Computed values

Crystal & Symmetry & Case & Functional & Remark & Calculated band gap [eV] & measured \\
\hline
HoBiS$_3$ & R3c & - & HSE06 & 4f levels left out & 2.47 & - \\
Ti$_2$In$_2$N & R$\bar{3}$m & - & PBEsol & - & 0.00 & - \\
LiAuS & Fddd & - & G0W0 with spin-orbit coupling & - & 2.14 & - \\
Tl$_{24}$PbZn$_7$Cl$_{40}$ & I$\bar{4}$m2 & - & HSEsol & - & 3.76 & - \\
C$_2$SO$_4$F$_4$ & P2$_1$/c & - & evGW0 & - & 11.98 & - \\
Pb$_9$TiO$_{11}$ & P4 & - & HSE06+D3 & - & 2.34 & - \\
Sb$_2$O$_5$ (antimonic oxide) & C2/c & no spin & r2SCAN & - & 1.36 & Sb2O5 (phase not stated): band gap 3.0 eV (anodic passive film on the metal) \\
Cr$_{15}$Ta$_{16}$TeO$_{88}$ & R3m & - & HSE06 & - & 3.17 & - \\
1T-titanium(IV) selenide & - & - & HSE06 & - & 0.00 & band gap 0.07 eV (1T, normal state (1x1x1), 300 K, earlier equilibrium experiments) \\
V$_5$Mn$_4$Os & P4/mmm & - & r2SCAN & - & 0.00 & - \\
CsPO$_3$ (caesium metaphosphate) & P2$_1$/c & - & HSE06 & - & 7.30 & - \\
Gd$_{12}$Ta$_3$NbO$_{28}$ & C2/m & - & HSE06 & - & 4.51 & - \\
wurtzite-derived cadmium germanium nitride & - & - & HSE06 & - & 2.28 & - \\
Ho$_6$CoSb$_2$ & P$\bar{6}$2m & - & r2SCAN & 4f levels left out & 0.00 & - \\
CrB-type HfAl & Cmcm & - & PBEsol & - & 0.00 & - \\
Zn$_{16}$Al$_{16}$O$_{15}$N$_{16}$S & Cm & - & r2SCANh & - & 3.14 & - \\
Sr2Bi2O5 & P21/m & - & HSE06 & - & 3.27 & - \\
Zr$_4$Al$_2$S & C2/m & - & r2SCAN & - & 0.00 & - \\
SrNiZr$_7$O$_{16}$ & P1 & - & r2SCAN0 & - & 5.70 & - \\
Gd$_4$Al$_4$O$_{11}$ & Pm & - & HSE06 & - & 2.41 & - \\
LiLa4RhO8 & Cmmm & - & HSE06 & - & 1.84 & - \\
ordered Hf$_{0.5}$Zr$_{0.5}$O$_2$ & P$\bar{4}$m2 & - & DD-RSH-CAM with spin-orbit coupling & - & 6.94 & - \\
wurtzite-derived Zn$_3$WN$_4$ & - & - & G0W0 with spin-orbit coupling & - & 3.82 & band gap 4.0 eV (powder, diffuse reflectance) \\
Li$_3$GaSiO$_5$ & Pna2$_1$ & - & HSE06 & - & 5.74 & - \\
Rb2Pb2Se3 & P21/c & - & DD-RSH-CAM with spin-orbit coupling & - & 1.84 & - \\
PbGa$_2$O$_5$ & Cmcm & - & HSE06 & - & 2.19 & - \\
Ba$_2$Ag$_2$Te$_3$ & C2/m & - & G0W0 with spin-orbit coupling & - & 2.06 & - \\
RbSr$_2$BiO$_5$ & Immm & - & HSE06 & - & 2.78 & - \\
As$_2$P$_2$S$_7$ & P2$_1$/c & - & r2SCAN+rVV10 & - & 2.62 & - \\
defect chalcopyrite cadmium gallium telluride & - & - & r2SCANh & - & 2.11 & - \\
LiBS$_2$ (lithium metathioborate) & I$\bar{4}$2d & - & HSE06 & - & 3.36 & - \\
rocksalt-derived Mg$_2$NbN$_3$ & C2/m & - & HSE06 & - & 1.78 & - \\